| compound | symmetry | experiment | theory | remark | result |
|---|---|---|---|---|---|
| LuBi2O4Br | P4/mmm | - | r²SCANh | - | calculated smallest direct band-gap energy E_g,dir 2.88 eV; ρ_calc 9.00 g/cm³; energy relative to competing phases -67 meV per atom |
| boron thiophosphate (BPS4) | P-43n | BPS4 (alloy, Ibam): band gap = 3.3 eV (UV-vis-NIR spectroscopy) | r²SCANh | - | calculated bandgap energy 3.93 eV |
| NiCoF6 | R-3 | - | r²SCAN+U | - | maximum atomic magnetic moment μ_max 3.40 Bohr magnetons; saturation magnetisation μ_0M_s 0.88 T |
| NbCrB4 | P6/mmm | - | r2SCAN | - | maximum atomic magnetic moment μ_max 2.38 Bohr magnetons; saturation magnetisation μ_0M_s 0.00 T; Fermi-level spin polarization magnitude 0.0 %; magnetic energy difference ΔE = E_other − E_FM (lowest-energy other order) -27 meV per magnetic atom |
| CsBaCoFeO4 | C2/m | - | r2SCAN | - | ΔE_f -1.83 eV/atom |
| VTcI6 | R3 | - | r²SCAN+rVV10 | - | ΔE_f -0.48 eV/atom |
| Ti2PbCBi2 | P63/mmc | - | r2SCAN | - | shear elastic modulus 20 GPa; E 55 GPa |
| KTl5S3 | Cm | - | r2SCAN | - | ΔE_f -0.58 eV/atom |
| B2 NdMg | - | - | r2SCAN | 4f moments left out | net spin moment 0.00 μ_B/atom |
| Li5Cu3S4 | P3m1 | - | r²SCANh | - | cell volume per atom 13.9 Å3/atom |
| cubic Laves phase SrPt2 | - | - | PBE | - | ΔE_f -0.85 eV/atom |
| inverse spinel Mn2FeO4 | Imma | - | PBE | - | cell volume per atom 10.8 Å3/atom |